Calculated properties

Within hybrid DFT (HSE06), BeHg4SSe4 (space group R3m) is found to have a V/N of 26.2 Å³ per atom.
Within hybrid DFT (HSE06), Au2AgBi3In2 (space group C222, #21) is found to have a V/N of 24.4 Å³ per atom.
Within DFT (LDA), ScGaAl2N4 (space group R3m) is found to have a V/N of 11.4 Å³ per atom.
BaSrAg4Ge2Si2 (space group Amm2, #38) ((001) plane strained biaxially by +1.5%) was studied in SevenNet-l3i5 (machine-learned potential), where its V/N equals 22.5 Å³ per atom.
Pd2GaAl2 (space group P-3m1) was studied in DFT (r2SCAN), where its V/N equals 16.0 Å³ per atom.
Within vdW-DF-cx, SnGe2C (space group R3m, #160) (pressurized to 2 GPa) is found to have a V/N of 19.3 Å³ per atom.
AgCoP (space group P4/nmm, #129) was studied in DFT (r2SCAN), where its V/N equals 14.0 Å³ per atom.
ScTiNi4 (space group F-43m, #216) was studied in r²SCAN+rVV10, where its V/N equals 12.7 Å³ per atom.
Ba2HfS4 (space group I4/mmm, #139) ((001) plane strained biaxially by -1.5%) was studied in SevenNet-0+D3(BJ) (machine-learned potential), where its V/N equals 26.7 Å³ per atom.
ZnAu2Al (space group P4/mmm, #123) was studied in DFT (r2SCAN), where its V/N equals 15.8 Å³ per atom.
Sn3Se4Te2 (space group P3m1, #156) (pressurized to 3 GPa) was studied in r²SCAN+D3(BJ)-ATM+SOC, where its V/N equals 26.2 Å³ per atom.
Within DFT (r2SCAN), Be2SSe (space group I-42d) (+0.8% uniaxial strain along [100]) is found to have a V/N of 15.9 Å³ per atom.
In the lab, YVO4 (I41/amd) shows a volume of 13.28 Å³/atom (diffraction). YVO4 (space group P4/nbm, #125) was studied in DFT (r2SCAN), where its V/N equals 11.7 Å³ per atom.
Nb2NiAl8 (space group P4/mmm, #123) was studied in hybrid DFT (HSE06), where its V/N equals 15.4 Å³ per atom.
Within PET-OMAD-S (machine-learned potential), CaPd2Ag4 (space group I4/mmm, #139) is found to have a V/N of 17.9 Å³ per atom.
In experiments on SiS2 (Ibam), the volume is 24.96 Å³/atom (diffraction). Within MACE-MPA-0+D3(BJ) (machine-learned potential), orthorhombic SiS2 is found to have a V/N of 24.2 Å³ per atom.
Within DFT-PBEsol, zinc-blende MgSe (space group F-43m) (+2.25% biaxial strain in the (111) plane) is found to have a V/N of 26.8 Å³ per atom.
Co4Sb3AsS4 (space group P1) was studied in PET-OMat-S+D3(BJ) (machine-learned potential), where its V/N equals 15.6 Å³ per atom.
Within PET-OMat-S (machine-learned potential), SnPb3STe3 (space group Pmm2, #25) is found to have a V/N of 33.5 Å³ per atom.
Within DFT (LDA), YAlF6 (space group Fm-3m, #225) ((001) plane strained biaxially by +3%) is found to have a V/N of 15.9 Å³ per atom.
ScLaRu2Sn2 (space group P4mm, #99) was studied in DFT-PBEsol, where its V/N equals 22.7 Å³ per atom.
Ta2NbWRu2 (space group Cmmm) (at 5 GPa) was studied in DFT (r2SCAN), where its V/N equals 15.8 Å³ per atom.
In experiments on unstrained SrMoO4 (I41/a), the volume is 14.71 Å³/atom (diffraction). Within DFT (r2SCAN), scheelite-type SrMoO4 (space group I41/a) (+4.5% biaxial strain in the (100) plane) is found to have a V/N of 15.3 Å³ per atom.
CdLa3O (space group Pm-3m, #221) (-1% uniaxial strain parallel to [110]) was studied in hybrid DFT (HSE06), where its V/N equals 26.2 Å³ per atom.